DFT-r2SCAN predicts that Zr4Hf2Sc5 [C2/m, no. 12] has a Sc 3d partial density of states at the Fermi level per eV per Sc atom of 0.97, a Hf 5d partial density of states at the Fermi level per eV per Hf atom of 1.02 and a Zr 4d partial density of states at the Fermi level per eV per Zr atom of 1.08.
DFT-r2SCAN gives AlAg2Mg3 [P4/mmm, no. 123] an interband part of Im ε(ω) at a photon energy of 3 eV of 5.7 and an interband part of Im ε(ω) at a photon energy of 5 eV of 1.5.
DFT-r2SCAN gives In2MgCa3 [Cmmm, no. 65] a real permittivity ε′ at 633 nm of -3.8 and an absorptive part ε2 of the complex permittivity for 633 nm light of 15.
DFT-r2SCAN gives Sn2InSc [P4/mmm, no. 123] an electronic DOS at the Fermi energy of 0.44 per eV per atom.
DFT-r2SCAN predicts that Ag2CuAlO4 [P2/m] has an electron band mass of 1.10 m0.
DFT-r2SCAN gives AuAg5Sr6 [Cmmm, no. 65] an unscreened intraband plasma energy of 5.23 eV, a minimum principal-axis bare plasma energy ħω_p,min of 5.16 eV, a lowest plasmon energy ħω_pl of 9.84 eV, an opaque-surface solar absorptance α_sol of 39 %, a daylight transmission at 10 nm thickness of 42 % and an energy width ΔE of the hyperbolic window of 0.00 eV.
DFT-r2SCAN predicts that Ag6SiO8Se [I4_1/amd, no. 141] has an electronic DOS at the Fermi energy of 0.018 per eV per atom.
DFT-r2SCAN gives NaLi3FeH6 [R-3m] an electron DOS effective mass of 2.1 m0, a conduction band effective density of states Nc at 300 K of 7.9e+19 cm^-3, an energy offset of the second conduction band from the first of 0.00 eV, an effective mass of holes of 8.6 m0, a hole DOS mass mdh of 13 m0 and an effective valence band density of states (300 K) of 1.1e+21 cm^-3.
DFT-r2SCAN predicts that Ta3W [Cmcm] has a Ta 5d partial density of states at the Fermi level per eV per Ta atom of 0.81 and a W 5d partial density of states at the Fermi level per eV per W atom of 0.59.
DFT-r2SCAN gives In2Ni8Sb [C2/m, no. 12] a heat of formation of -0.03 eV/atom.
DFT-r2SCAN gives Ni10HoSi2 [P4/nmm, no. 129] a L* of 82, a CIELAB a* of 0.00, a CIE b* of 1 and a chroma (C*ab) of 1.
DFT-r2SCAN predicts that Fe4HfB2 [P4_2/mnm, no. 136] has a zz component of the B electric-field-gradient tensor in its principal axis system of -0.33 ×10²¹ V/m², an EFG asymmetry (B) of 0.97, a magnitude of the B quadrupole coupling constant of 0.324 MHz and a max. NQR freq. (B) of 0.186 MHz.
DFT-r2SCAN gives IrPTe [Pca2_1, no. 29] a hole eff. mass (a direction) of 0.38 m0, an effective hole mass parallel to b of 0.56 m0 and a c-axis hole effective mass of 0.89 m0.
r²SCAN+U+rVV10 gives CuTl2Cl2F2 [Cmce, no. 64] a mean atomic volume of 21.1 Å³/atom.
DFT-r2SCAN predicts that Sn2Ca3S7 [Pbam, no. 55] has a ⟨q_Bader⟩(Ca) of 1.56 e, a ⟨q_Bader⟩(Sn) of 1.60 e and a ⟨q_Bader⟩(S) of -1.13 e.
r²SCAN+rVV10 shifted to the HSE06 gap gives RbInIBr [P4/mmm] a refractive index for 589 nm light polarised normal to the c axis of 2.15 and a refractive index along the c axis at 589 nm of 2.44.
DFT-r2SCAN predicts that RhNi4Y [F-43m, no. 216] has a mean atomic volume of 13.4 Å³/atom.
DFT-r2SCAN predicts that the Mössbauer signal from 155Gd nuclei in In5Gd3 [Cmcm, no. 63] has an average Mössbauer isomer shift (IS) referenced to a source in a matrix of SmPd3 of 0.55 mm/s.
DFT-r2SCAN gives the 99Ru Mössbauer spectrum of Ca2LaRuO6 [Pc] an isomeric shift of ruthenium referred to Ru metal of 0.07 mm/s, a quadrupole coupling eQV_zz at the Ru site of -0.13 mm/s, a zz component of the Ru electric-field-gradient tensor in its principal axis system of -1.71 ×10²¹ V/m² and an EFG asymmetry (Ru) of 0.56.
r²SCAN+rVV10 gives C13H10ClNO [P-1, no. 2] an energy above hull (E_hull) of 225 meV/atom, a cohesive energy (E_coh) of 5.21 eV/atom and a mass density of 1.51 g/cc.
DFT-r2SCAN predicts that CuNbO3 [R-3c] has a mean atomic volume of 11.0 Å³/atom. Experiment gives CuNbO3 (C2/m) a volume of 13.54 Å³/atom (diffraction).
DFT-r2SCAN gives LaRh2AsP [P4/nmm] a plasma energy of 3.27 eV, an RMS Fermi velocity of 3.91 ×10⁵ m/s, a ρ0 × λ of 19.9 ×10⁻¹⁶ Ω m², an ωp,min of 2.17 eV, a maximum plasma energy ħω_p of 3.70 eV and a resistivity scaling figure of merit ρλ for the best axis of 16.0 ×10⁻¹⁶ Ω m².
DFT-r2SCAN gives Sr3Cu2Ge4 [C2/m] (remark: metallic, and in good metals electrons carry most of the heat) a B/G of 1.48, a longitudinal wave velocity of 4.56 km s⁻¹, a transverse sound velocity of 2.72 km s⁻¹, a Debye sound velocity vD of 3.01 km s⁻¹, a Debye temperature TD of 312 K and a minimal lattice thermal conductivity (k_min) of 0.67 W m⁻¹ K⁻¹.
DFT-r2SCAN predicts that Ga2ZnAuCa [Imm2, no. 44] has a Ca 3d partial density of states at the Fermi level per eV per Ca atom of 0.37, an Au 5d partial density of states at the Fermi level per eV per Au atom of 0.081, a Zn 3d partial density of states at the Fermi level per eV per Zn atom of 0.013, a Ga 4s partial density of states at the Fermi level per eV per Ga atom of 0.042 and a Ga 4p partial density of states at the Fermi level per eV per Ga atom of 0.44.
DFT-r2SCAN predicts that Ta15Ru [Pm-3m] (remark: metallic, and in good metals electrons carry most of the heat) has a B/G of 3.55, a longitudinal wave velocity of 4.19 km s⁻¹, a transverse sound velocity of 1.89 km s⁻¹, a Debye sound velocity vD of 2.14 km s⁻¹, a Debye temperature TD of 244 K and a minimal lattice thermal conductivity (k_min) of 0.65 W m⁻¹ K⁻¹.
DFT-r2SCAN predicts that MoYN3 [P2_1/m, no. 11] has an avg. Bader vol. (Y) of 13.8 Å3, an avg. Bader vol. (Mo) of 11.1 Å3 and an avg. Bader vol. (N) of 17.3 Å3.
DFT-r2SCAN predicts that PtTe [Cmcm, no. 63] has a small-sphere absorption in water over the 400–700 nm range of 17 μm²/μm³ and a small-sphere absorption in water over the 700–1350 nm range of 5.0 μm²/μm³.
DFT-r2SCAN gives AgMg3Sc [Pnma, no. 62] an avg. Bader vol. (Sc) of 18.1 Å3, an avg. Bader vol. (Mg) of 14.8 Å3 and an avg. Bader vol. (Ag) of 44.5 Å3.
DFT-r2SCAN gives BaPd2GaSn [P4/nmm] a real permittivity ε′ at 633 nm of -12 and an absorptive part ε2 of the complex permittivity for 633 nm light of 14.
DFT-r2SCAN predicts that RhZnLa2O6 [R-3, no. 148] has a heat of formation of -2.49 eV/atom.
DFT-r2SCAN gives YCu2 [Imma] an electronic DOS at the Fermi energy of 0.61 per eV per atom.
DFT-r2SCAN gives Al5Rh2La [Immm, no. 71] a small-sphere absorption in water over the 400–700 nm range of 21 μm²/μm³ and a small-sphere absorption in water over the 700–1350 nm range of 5.5 μm²/μm³.